Simulation summary

We ran HSE on a neutral phosphorus antisite on the aluminum site (P_Al) (next to 1 As and 3 Sb) in Al6As2PSb3 in P31m (36-atom cell) (remark: doubtful) and found that its total spin moment m_s of the cell is 0.000 Bohr magnetons. We ran GGA-PBE on an Al2GaAs3(100) slab in I-4m2 (8.0 Å film) and found that its surface energy σ is 0.7 J m-2. Experiment gives PbO (P4/nmm) a band gap of 1.9 eV (tetragonal alpha-PbO, optical measurement). We ran HSE06@PBE on α-PbO in P4/nmm and found that its calculated band gap is 2.0 eV. We ran vdW-DF2 on VTiCN in R3m and found that its DOS within ~0.2 eV of E_F is 0.410 states/eV per atom and its average v_F is 4.334 10⁵ m/s. When a Zr2NbMoC4(010) slab in C2/m (6.4 Å film) is calculated with r²SCAN, the DOS within ~0.2 eV of E_F is 0.388 states/eV per atom. When a (010) slab of HZO (HfZrO4) in Pmmn (5.4 Å film) is calculated with GGA-PBE, the CBM depth below vacuum is 2.3 eV. When a two-dimensional structure of MgSn5O6 in Pm (2 layers) is calculated with HSE06@PBE (remark: doubtful), the CBM depth below vacuum is 2.7 eV. When ZrTiSi2 in Pmc21 is calculated with SevenNet-l3i5 (machine-learned potential), the volume is 17 Å³/atom. We ran GGA-PBE on the (10-10) surface of wurtzite HgS in P63mc (3.7 Å film) and found that its surface energy σ is 0.1 J m-2. When CsRbTl2BrCl5 in Imm2 is calculated with GGA-PBEsol, the heat of formation is -1.3 eV/atom. In experiments on PtGeSe (Pca21), the volume is 18.24 Å³/atom (diffraction). When PtGeSe in Pca2_1 is calculated with GGA-PBEsol, the volume is 18 Å³/atom. When silicon incorporated on the aluminum sublattice (Si_Al) in thallium tetrafluoroaluminate (TlAlF4) in I4/mcm (1 in 4) is calculated with DFT-LDA (remark: doubtful: it includes the strain energy of another functional's geometry), the energy of substitution is 3.6 eV. We ran PBE+D3(BJ) on ZnCd3Cl6Br2 in P3m1 and found that its volume is 25 Å³/atom. We ran TPSS on B2 IrAl (remark: doubtful) and found that its DOS within ~0.4 eV of E_F is 0.255 states/eV per atom. When the (11-20) surface of ThHg2 in P63/mmc (4.8 Å film) is calculated with GGA-PBEsol, the DOS within ~0.4 eV of E_F is 1.194 states/eV per atom. When InGa3Se4 in Cm is calculated with rev-vdW-DF2, the calculated direct gap E_g,dir is 0.432 eV.